Simulation summary

## K2NiP2 (Cmcm, #63)
DFT-HSE06 results
lattice thermal conductivity along the most conductive direction at 300 K from the Boltzmann transport equation with HSE06: 1.88 W/mK

## InO (I4/mmm, #139)
DFT-HSE06 results
lattice thermal conductivity along the most conductive direction at 300 K from the Boltzmann transport equation with HSE06: 23.94 W/mK
HSE06 isotope effect P = κ_pure/κ_nat − 1 on the lattice thermal conductivity at 300 K: 0.1 %

## wurtzite-derived orthorhombic ZnSnN2 (Pna2_1, #33)
DFT-HSE06 results
lattice thermal conductivity along the most conductive direction at 300 K from the Boltzmann transport equation with HSE06: 47.72 W/mK
HSE06 isotope effect P = κ_pure/κ_nat − 1 on the lattice thermal conductivity at 300 K: 15.1 %

## CuRhSnS4 (P4_122, #91), temperature: 300
DFT-HSE06 results
lattice thermal conductivity along the most conductive direction at 300 K from the Boltzmann transport equation with HSE06: 6.24 W/mK
Tr(κL)/3 of the isotope-pure crystal at 300 K from the phonon Boltzmann equation with HSE06: 6.07 W/mK
four-phonon scattering fraction for heat-carrying phonons at 300 K (BTE, HSE06): 6.7 %
phonon MFP at 50% of cumulative κL at 300 K from the HSE06 Boltzmann transport equation: 111.1 nm
lattice thermal conductivity κa at 300 K (Boltzmann transport, HSE06 hybrid functional): 5.91 W/mK
phononic thermal conductivity κph parallel to the crystallographic b axis at 300 K from the BTE at the HSE06 level: 5.91 W/mK

## YAlSe3 (Pm, #6), temperature: 300
DFT-HSE06 results
lattice thermal conductivity along the most conductive direction at 300 K from the Boltzmann transport equation with HSE06: 2.75 W/mK
Tr(κL)/3 of the isotope-pure crystal at 300 K from the phonon Boltzmann equation with HSE06: 1.58 W/mK
four-phonon scattering fraction for heat-carrying phonons at 300 K (BTE, HSE06): 17.0 %
phonon MFP at 50% of cumulative κL at 300 K from the HSE06 Boltzmann transport equation: 11.3 nm
lattice thermal conductivity κa at 300 K (Boltzmann transport, HSE06 hybrid functional): 0.76 W/mK
phononic thermal conductivity κph parallel to the crystallographic b axis at 300 K from the BTE at the HSE06 level: 2.75 W/mK

## MgNb2O6 (Pbcn, #60)
DFT-HSE06 results
lattice thermal conductivity along the most conductive direction at 300 K from the Boltzmann transport equation with HSE06: 7.70 W/mK

## chalcopyrite CuGaTe2 (I-42d, #122), temperature: 300
DFT-HSE06 results
lattice thermal conductivity along the most conductive direction at 300 K from the Boltzmann transport equation with HSE06: 10.24 W/mK
Tr(κL)/3 of the isotope-pure crystal at 300 K from the phonon Boltzmann equation with HSE06: 10.11 W/mK
four-phonon scattering fraction for heat-carrying phonons at 300 K (BTE, HSE06): 15.1 %
phonon MFP at 50% of cumulative κL at 300 K from the HSE06 Boltzmann transport equation: 159.7 nm
lattice thermal conductivity κa at 300 K (Boltzmann transport, HSE06 hybrid functional): 9.78 W/mK
phononic thermal conductivity κph parallel to the crystallographic b axis at 300 K from the BTE at the HSE06 level: 9.78 W/mK
lab value: thermal conductivity 8 W/(m K) (polycrystal, 295 K, laser flash with Dulong-Petit heat capacity)

## Dy2MgTiO6 (P2_1/c, #14), temperature: 300
DFT-HSE06 results
lattice thermal conductivity along the most conductive direction at 300 K from the Boltzmann transport equation with HSE06: 5.03 W/mK
Tr(κL)/3 of the isotope-pure crystal at 300 K from the phonon Boltzmann equation with HSE06: 4.77 W/mK
four-phonon scattering fraction for heat-carrying phonons at 300 K (BTE, HSE06): 10.7 %
phonon MFP at 50% of cumulative κL at 300 K from the HSE06 Boltzmann transport equation: 59.1 nm
lattice thermal conductivity κa at 300 K (Boltzmann transport, HSE06 hybrid functional): 5.01 W/mK
phononic thermal conductivity κph parallel to the crystallographic b axis at 300 K from the BTE at the HSE06 level: 4.70 W/mK

## NaCl-type SrO, temperature: 300
DFT-HSE06 results
lattice thermal conductivity along the most conductive direction at 300 K from the Boltzmann transport equation with HSE06: 11.64 W/mK
Tr(κL)/3 of the isotope-pure crystal at 300 K from the phonon Boltzmann equation with HSE06: 11.68 W/mK
four-phonon scattering fraction for heat-carrying phonons at 300 K (BTE, HSE06): 12.4 %
phonon MFP at 50% of cumulative κL at 300 K from the HSE06 Boltzmann transport equation: 70.2 nm
lattice thermal conductivity κa at 300 K (Boltzmann transport, HSE06 hybrid functional): 11.64 W/mK
phononic thermal conductivity κph parallel to the crystallographic b axis at 300 K from the BTE at the HSE06 level: 11.64 W/mK
lab value: thermal conductivity 11 W/(m K) (rocksalt, 270 K)

## BaSrO2 (R-3m), temperature: 300
DFT-HSE06 results
lattice thermal conductivity along the most conductive direction at 300 K from the Boltzmann transport equation with HSE06: 3.65 W/mK
Tr(κL)/3 of the isotope-pure crystal at 300 K from the phonon Boltzmann equation with HSE06: 3.64 W/mK
four-phonon scattering fraction for heat-carrying phonons at 300 K (BTE, HSE06): 13.6 %
phonon MFP at 50% of cumulative κL at 300 K from the HSE06 Boltzmann transport equation: 10.5 nm
lattice thermal conductivity κa at 300 K (Boltzmann transport, HSE06 hybrid functional): 3.65 W/mK
phononic thermal conductivity κph parallel to the crystallographic b axis at 300 K from the BTE at the HSE06 level: 3.65 W/mK

## MgZr(BO3)2 (R-3, #148), temperature: 300
DFT-HSE06 results
lattice thermal conductivity along the most conductive direction at 300 K from the Boltzmann transport equation with HSE06: 9.56 W/mK
Tr(κL)/3 of the isotope-pure crystal at 300 K from the phonon Boltzmann equation with HSE06: 8.99 W/mK
four-phonon scattering fraction for heat-carrying phonons at 300 K (BTE, HSE06): 4.5 %
phonon MFP at 50% of cumulative κL at 300 K from the HSE06 Boltzmann transport equation: 28.4 nm
lattice thermal conductivity κa at 300 K (Boltzmann transport, HSE06 hybrid functional): 9.56 W/mK
phononic thermal conductivity κph parallel to the crystallographic b axis at 300 K from the BTE at the HSE06 level: 9.56 W/mK

## ScAsS (Pnma, #62), temperature: 300
DFT-HSE06 results
remark: without scattering by electrons, k-mesh untested
lattice thermal conductivity along the most conductive direction at 300 K from the Boltzmann transport equation with HSE06: 12.15 W/mK
Tr(κL)/3 of the isotope-pure crystal at 300 K from the phonon Boltzmann equation with HSE06: 8.98 W/mK
lattice thermal conductivity κa at 300 K (Boltzmann transport, HSE06 hybrid functional): 3.69 W/mK
phononic thermal conductivity κph parallel to the crystallographic b axis at 300 K from the BTE at the HSE06 level: 12.15 W/mK
component of the lattice thermal conductivity tensor along c at 300 K (DFT-HSE06, BTE): 11.00 W/mK

## ordered CuAlSe1.5S0.5 (C2, #5)
DFT-HSE06 results
lattice thermal conductivity along the most conductive direction at 300 K from the Boltzmann transport equation with HSE06: 5.74 W/mK

## MnB2O4 (P21/c), temperature: 300
DFT-HSE06 results
remark: without scattering by spins
lattice thermal conductivity along the most conductive direction at 300 K from the Boltzmann transport equation with HSE06: 3.41 W/mK
Tr(κL)/3 of the isotope-pure crystal at 300 K from the phonon Boltzmann equation with HSE06: 3.10 W/mK
lattice thermal conductivity κa at 300 K (Boltzmann transport, HSE06 hybrid functional): 2.83 W/mK
phononic thermal conductivity κph parallel to the crystallographic b axis at 300 K from the BTE at the HSE06 level: 2.98 W/mK
component of the lattice thermal conductivity tensor along c at 300 K (DFT-HSE06, BTE): 3.41 W/mK

## Mg2GaSbN4 (Pmn2_1, #31)
DFT-HSE06 results
lattice thermal conductivity along the most conductive direction at 300 K from the Boltzmann transport equation with HSE06: 76.90 W/mK

## scheelite-type HfGeO4, temperature: 300
DFT-HSE06 results
lattice thermal conductivity along the most conductive direction at 300 K from the Boltzmann transport equation with HSE06: 13.75 W/mK
Tr(κL)/3 of the isotope-pure crystal at 300 K from the phonon Boltzmann equation with HSE06: 12.48 W/mK
four-phonon scattering fraction for heat-carrying phonons at 300 K (BTE, HSE06): 2.1 %
phonon MFP at 50% of cumulative κL at 300 K from the HSE06 Boltzmann transport equation: 55.3 nm
lattice thermal conductivity κa at 300 K (Boltzmann transport, HSE06 hybrid functional): 13.75 W/mK
phononic thermal conductivity κph parallel to the crystallographic b axis at 300 K from the BTE at the HSE06 level: 13.75 W/mK

## HfNF (P2_1/c, #14), temperature: 300
DFT-HSE06 results
lattice thermal conductivity along the most conductive direction at 300 K from the Boltzmann transport equation with HSE06: 6.45 W/mK
Tr(κL)/3 of the isotope-pure crystal at 300 K from the phonon Boltzmann equation with HSE06: 4.71 W/mK
four-phonon scattering fraction for heat-carrying phonons at 300 K (BTE, HSE06): 11.2 %
phonon MFP at 50% of cumulative κL at 300 K from the HSE06 Boltzmann transport equation: 3.6 nm
lattice thermal conductivity κa at 300 K (Boltzmann transport, HSE06 hybrid functional): 2.55 W/mK
phononic thermal conductivity κph parallel to the crystallographic b axis at 300 K from the BTE at the HSE06 level: 5.11 W/mK

## CuZn3InS5 (C222_1, #20), temperature: 300
DFT-HSE06 results
lattice thermal conductivity along the most conductive direction at 300 K from the Boltzmann transport equation with HSE06: 13.31 W/mK
Tr(κL)/3 of the isotope-pure crystal at 300 K from the phonon Boltzmann equation with HSE06: 12.35 W/mK
HSE06 four-phonon scattering fraction for heat-carrying modes at 300 K: 15.6 %
phonon MFP at 50% of cumulative κL at 300 K from the HSE06 Boltzmann transport equation: 283.3 nm
lattice thermal conductivity κa at 300 K (Boltzmann transport, HSE06 hybrid functional): 12.55 W/mK
phononic thermal conductivity κph parallel to the crystallographic b axis at 300 K from the BTE at the HSE06 level: 10.74 W/mK

## MgBe2Te3 (Cmc2_1, #36), temperature: 300
DFT-HSE06 results
lattice thermal conductivity along the most conductive direction at 300 K from the Boltzmann transport equation with HSE06: 19.01 W/mK
Tr(κL)/3 of the isotope-pure crystal at 300 K from the phonon Boltzmann equation with HSE06: 20.79 W/mK
four-phonon scattering fraction for heat-carrying phonons at 300 K (BTE, HSE06): 11.9 %
phonon MFP at 50% of cumulative κL at 300 K from the HSE06 Boltzmann transport equation: 128.5 nm
lattice thermal conductivity κa at 300 K (Boltzmann transport, HSE06 hybrid functional): 15.93 W/mK
phononic thermal conductivity κph parallel to the crystallographic b axis at 300 K from the BTE at the HSE06 level: 17.49 W/mK

## CsAcNb2O7 (P4/mmm), temperature: 300
DFT-HSE06 results
lattice thermal conductivity along the most conductive direction at 300 K from the Boltzmann transport equation with HSE06: 3.88 W/mK
Tr(κL)/3 of the isotope-pure crystal at 300 K from the phonon Boltzmann equation with HSE06: 2.87 W/mK
four-phonon scattering fraction for heat-carrying phonons at 300 K (BTE, HSE06): 18.0 %
phonon MFP at 50% of cumulative κL at 300 K from the HSE06 Boltzmann transport equation: 3.0 nm
lattice thermal conductivity κa at 300 K (Boltzmann transport, HSE06 hybrid functional): 3.88 W/mK
phononic thermal conductivity κph parallel to the crystallographic b axis at 300 K from the BTE at the HSE06 level: 3.88 W/mK

## Rb4ZrTe4 (P4_2/nmc, #137)
DFT-HSE06 results
lattice thermal conductivity along the most conductive direction at 300 K from the Boltzmann transport equation with HSE06: 0.35 W/mK

## Ga3AlP4 (I-42m)
DFT-HSE06 results
lattice thermal conductivity along the most conductive direction at 300 K from the Boltzmann transport equation with HSE06: 58.77 W/mK

## BaZn2O3 (Immm, #71), temperature: 300
DFT-HSE06 results
lattice thermal conductivity along the most conductive direction at 300 K from the Boltzmann transport equation with HSE06: 4.08 W/mK
Tr(κL)/3 of the isotope-pure crystal at 300 K from the phonon Boltzmann equation with HSE06: 3.87 W/mK
four-phonon scattering fraction for heat-carrying phonons at 300 K (BTE, HSE06): 9.1 %
phonon MFP at 50% of cumulative κL at 300 K from the HSE06 Boltzmann transport equation: 18.7 nm
lattice thermal conductivity κa at 300 K (Boltzmann transport, HSE06 hybrid functional): 4.08 W/mK
phononic thermal conductivity κph parallel to the crystallographic b axis at 300 K from the BTE at the HSE06 level: 3.73 W/mK

## orthorhombic CaTiO3 (Pnma)
DFT-HSE06 results
lattice thermal conductivity along the most conductive direction at 300 K from the Boltzmann transport equation with HSE06: 3.20 W/mK